{"compound": "Ag4NiF7", "space_group": "No. 216", "method": "PBE+U", "average volume per atom [Å³ per atom]": 18.3}
{"compound": "BaLuNi2O5", "space_group": "P4/mmm", "method": "PBE+U", "maximum local spin moment [μB]": 1.610}
{"compound": "Ga2AlBP4", "space_group": "No. 6", "method": "HSE06@PBE", "theoretical E_gap [eV]": 1.47}
{"compound": "BaSrNb2O6", "space_group": "No. 123", "system": "shear strain of +4.5% between the [110] and [001] directions", "method": "r²SCAN", "average nearest-neighbor distance ⟨d_NN⟩ [Å]": 2.190, "shortest Nb–X distance (X in the first shell) [Å]": 2.034, "distance from Nb to its farthest first-shell neighbor [Å]": 2.036}
{"compound": "Zn3HgSTe3", "space_group": "P3m1", "method": "PET-OMat-S (machine-learned potential)", "remark": "without LO-TO splitting", "highest phonon wavenumber at q = 0 (without LO–TO splitting) [1/cm]": 286}
{"compound": "hexagonal La2O3", "space_group": "P-3m1", "experimental value": "Debye temperature = 433 K", "method": "AM05", "second-order elastic constant C33 [GPa]": 132.2, "second-order elastic constant C44 [GPa]": 69.13, "VRH Poisson's ratio": 0.318, "polycrystalline longitudinal sound velocity [km s⁻¹]": 5.278, "polycrystalline transverse sound velocity [km s⁻¹]": 2.724, "Debye temperature Θ_D from the average sound velocity [K]": 359.1}
{"compound": "rock-salt indium nitride", "space_group": "No. 225", "system": "biaxial ε_∥ = +1.6%, (001) plane", "experimental value": "InN (F-43m): highest zone-centre phonon = 457 cm⁻¹ (film, Raman scattering)", "method": "GFN1-xTB (tight binding)", "remark": "without LO-TO splitting", "highest phonon wavenumber at q = 0 (without LO–TO splitting) [1/cm]": 276}
{"compound": "HfTa2NbO8", "space_group": "No. 44", "system": "(100) plane strained biaxially by +1.6%, remaining dimensions unchanged", "method": "r²SCAN", "average nearest-neighbor distance ⟨d_NN⟩ [Å]": 2.035, "shortest Nb–X distance (X in the first shell) [Å]": 2.033, "distance from Nb to its farthest first-shell neighbor [Å]": 2.219}